First-principles data

[SevenNet-0 (machine-learned potential)] BaRh3Sn2 (space group P6/mmm, no. 191) (remark: without LO-TO splitting): top optical phonon = 199 cm-1
[DFT-LDA] CsCl-type cadmium oxide, at a pressure of 3 GPa: volume = 11.3 Å³/atom; vs experiment: CdO (Fm-3m) at ambient pressure: volume = 12.95 Å³/atom (diffraction)
[WC] ordered PbSe0.5Te0.5 (space group P3m1, no. 156): calculated band gap = 1.00 eV; vs experiment: PbSe0.5Te0.5 (alloy, Fm-3m): band gap = 0.3 eV (300 K, optical gap)
[PET-MAD-S 1.6+D3(BJ) (machine-learned potential)] La2GeCl2 (space group R-3m): volume = 29.9 Å³/atom
[r²SCAN] Cs2RuCl5Br (space group I4mm), +0.75% uniaxial strain along [100]: net moment = 0.22 μB/atom
[GGA-PBEsol] cubic BaFeO3 (space group Pm-3m), +1.2% uniaxial strain along [001]: volume = 11.9 Å³/atom; vs experiment: unstrained BaFeO3 (R3m): volume = 13.08 Å³/atom (293 K, diffraction)
[PET-OMAD-S (machine-learned potential)] PbSn2Se2Te (space group P3m1, no. 156): volume = 28.5 Å³/atom
[HSE] Ta6FeBi2 (space group P-62m, no. 189): calculated band gap = 0.00 eV
[r²SCAN] VWRh10 (space group Imm2, no. 44): density of states within about 0.4 eV of the Fermi level = 1.028 states/eV per atom
[r²SCAN] ordered Ge0.5Sn0.5Hf2C2 (space group I-4, no. 82), with the lattice vectors of GeTa4C4Sn: calculated smallest direct gap = 0.734 eV
[SevenNet-0 (machine-learned potential)] Rb2NbVS4 (space group P-6m2, no. 187): volume = 21.2 Å³/atom
[r²SCAN] MgCoSn2 (space group Cmcm, no. 63): density of states within about 0.2 eV of the Fermi level = 0.356 states/eV per atom
[r²SCAN] Ti5Mo3C2N2 (space group C2), +2.25% shear strain between [100] and [010]: density of states within about 0.4 eV of the Fermi level = 0.580 states/eV per atom, energy relative to the unstrained cell = 1.310 meV/atom, shear stress = 1.890 GPa
[GFN1-xTB (tight binding)] NbWMoSe6 (space group Cm), at 3 GPa: density of states within about 0.2 eV of the Fermi level = 0.670 states/eV per atom
[rVV10] AgSbS16F6 (space group C2/c, no. 15) (remark: doubtful): mean electron mass = 2.61 m_e
[GGA-PBEsol] Cd2PbSiP4 (space group I-42m, no. 121): energy of formation = -0.01 eV/atom
[r²SCAN] ZrIrGa5 (space group P4/mmm, no. 123), ε_biax = +2% in the (001) plane, all other strains zero (remark: doubtful): energy relative to the unstrained cell = 10.63 meV/atom
[DFT-LDA] CoAg (space group R-3m), at 6 GPa: net moment = 0.80 μB/atom
[r²SCAN] Mg3SiO (space group Imma, no. 74): density of states within about 0.2 eV of the Fermi level = 0.027 states/eV per atom
[WC] Pd2NiIn (space group P4/mmm, no. 123): density of states within about 0.2 eV of the Fermi level = 0.974 states/eV per atom, mean Fermi velocity = 2.703 10⁵ m/s, spin polarisation near the Fermi level = -36.77 %, largest spin moment on one atom = 0.360 μB, shear modulus (Hill average) = 59.20 GPa, Young's modulus (Hill average) = 159.3 GPa
[r²SCAN] HfTa2VC3 (space group R3m, no. 160): volume = 12.2 Å³/atom
[SevenNet-0 (machine-learned potential)] Cu2CdSiO2Te2 (space group C2, no. 5) (remark: without LO-TO splitting): top optical phonon = 860 cm-1
[SevenNet-0 (machine-learned potential)] Pb2B2SiO7 (space group P-421m) (remark: without LO-TO splitting): top optical phonon = 1111 cm-1
[LDA (VWN)] ErZrBi (space group P4/nmm, no. 129): net moment = 0.77 μB/atom